First-principles data

Within DFT-LDA, hexagonal TaSnSe₄ in P6̄m2, no. 187 is found to have an electronic DOS in a window of about ±0.2 eV centered on the Fermi energy of 0.535 states/eV per atom.

monoclinic WP₂ (at a pressure of 6 GPa) was studied in PBEsol+SOC, where its electronic DOS in a window of about ±0.2 eV centered on the Fermi energy equals 0.255 states/eV per atom.

body-centered cubic Na was studied in vdW-DF, where its electronic DOS in a window of about ±0.2 eV centered on the Fermi energy equals 0.430 states/eV per atom, its ⟨v_F⟩ equals 11.59 10⁵ m/s, its Voigt–Reuss–Hill shear modulus equals 4.11 GPa, its Young's modulus E in the Hill approximation equals 10.72 GPa, its c11 equals 11.83 GPa and its c12 equals 7.75 GPa. Measurements on it find a shear modulus of 2.53 GPa, a Young's modulus of 6.8 GPa (bcc), a C11 of 7.41 GPa (300 K) and a C12 of 6.3 GPa (cubic, single crystal, 298 K, adiabatic).

Within DFT (PBE), orthorhombic CoNiGe₂ in Pmm2, no. 25 (at the lattice parameters of CoNiSn₂) is found to have an electronic DOS in a window of about ±0.2 eV centered on the Fermi energy of 0.615 states/eV per atom, a ⟨v_F⟩ of 2.549 10⁵ m/s, a spin polarization P close to the Fermi level of -49.54 % and a maximum local spin moment of 0.946 Bohr magnetons.

Within PW91, Nb in Im-3m (at 12 GPa) is found to have an electronic DOS in a window of about ±0.2 eV centered on the Fermi energy of 1.411 states/eV per atom, a ⟨v_F⟩ of 5.949 10⁵ m/s, a Drude ħω_p (rms average over x, y and z) of 9.969 eV and a direction-averaged ρλ of 3.643 10⁻¹⁶ Ω m². In the lab, Nb (Im-3m) at ambient pressure shows a plasma energy of 7.91 eV (from infrared Drude fit, optical) and a product of resistivity and mean free path of 3.72 10⁻¹⁶ Ω m² (the material constant of Mayadas et al.).

Within DFT (PBE), tetragonal Co₂HfSi₂ in I4/mmm, no. 139 (-4.5% biaxial (001) strain at constant perpendicular cell length) is found to have an electronic DOS in a window of about ±0.2 eV centered on the Fermi energy of 0.411 states/eV per atom, an energy relative to the unstrained structure of 86.03 meV/atom and a direction-averaged in-plane stress σ_ip (positive for tension) of -25.17 GPa.

Within DFT (PBEsol), tetragonal CeCdCuO₄ in I4mm, no. 107 (under uniaxial strain of +1.5% in the [110] direction) is found to have an electronic DOS in a window of about ±0.2 eV centered on the Fermi energy of 0.166 states/eV per atom, an energy relative to the unstrained structure of 2.055 meV/atom and an applied uniaxial stress (σ > 0 for tension) of 3.778 GPa.

Within r2SCAN meta-GGA, tetragonal NbVC in P4/nmm, no. 129 is found to have an electronic DOS in a window of about ±0.2 eV centered on the Fermi energy of 0.406 states/eV per atom.